The (201̄) face of Hf₄N₈Zr₃ [C2/m] was studied in the study of adsorption in HSE06+D4 (starting from r2SCAN's structures), where its adsorption energy E_ads of CO calculated using HSE06 with the D4 dispersion correction equals -1.12 eV. Within r2SCAN, the (201̄) face of Ni₇Ta₂ [C2/m] (treated as non-magnetic) is found to have a surface energy per unit area of 2.54 J m⁻². Mo₂O₃ [R3̄c] was studied in r2SCAN+U+rVV10, where its ρ equals 6.67 g/cm³ and its energy above the convex hull of competing phases equals -88 meV atom⁻¹. When CdO3Ti (R-3) is measured, the formation enthalpy is -1231 kJ/mol, or -2.551 eV/atom (298 K, Barin's thermochemical tables). Within r2SCAN, ilmenite CdO₃Ti [R3̄] is found to have an E_f of -2.56 eV per atom. The (112̄3) face of N₂Ti₃ [R3̄c] was studied in PBEsol, where its electron work function equals 3.98 eV. The (012̄) face of CuInS₅Zn₃ [P1] was studied in r2SCAN, where its surface energy per unit area equals 0.48 J m⁻². PdSbAs [P213] was studied in r2SCAN+rVV10, where its bulk modulus equals 113 GPa. Within r2SCAN, Mg₁₃Pt₂ [P1̄] is found to have a net spin moment of 0.00 μB per atom. Within a fit to the RPA's screening (on r2SCAN's bands), Ag₂AlInO₄ [P3̄m1] is found to have a range-separation parameter of 1.39 Å⁻¹. Within an optimally tuned hybrid (PBE-based), Cd2Zn2TeSe3 [C2] is found to have a tuned SR EXX fraction of 33.5 % and a WF spread Ω for the orbital used to tune the hybrid of 2.96 Å². Ag₃Ca₃In₈ [Immm] was studied in r2SCAN, where its shear modulus G equals 30 GPa and its E-modulus equals 77 GPa. Ru₃Si₂Th [P6/mmm] was studied in r2SCAN, where its ρ equals 10.00 g/cm³, its energy above the convex hull of competing phases equals 56 meV atom⁻¹, its cohesive energy equals 6.47 eV per atom and its N(EF) equals 0.52 per eV per atom. Within r2SCAN, Hf₂InN₃Sc₂ [P6₃/mmc] is found to have an atomic volume of 14.2 Å³ per atom. Within r2SCAN, Ni₈PSi₂ [C2/m] is found to have a ρ of 7.77 g/cm³, an energy above the convex hull of competing phases of 40 meV atom⁻¹, a cohesive energy of 4.98 eV per atom and a N(EF) of 0.37 per eV per atom. CdMg₃Se₄ [Pmn2₁] was studied in DD-RSH-CAM with spin-orbit coupling, where its calculated bandgap energy equals 3.78 eV. Ge₄Hf₃Sc₂ [Pnma] was studied in r2SCAN+rVV10, where its ρ equals 8.87 g/cm³, its energy above the convex hull of competing phases equals 8 meV atom⁻¹, its cohesive energy equals 5.82 eV per atom and its N(EF) equals 0.61 per eV per atom.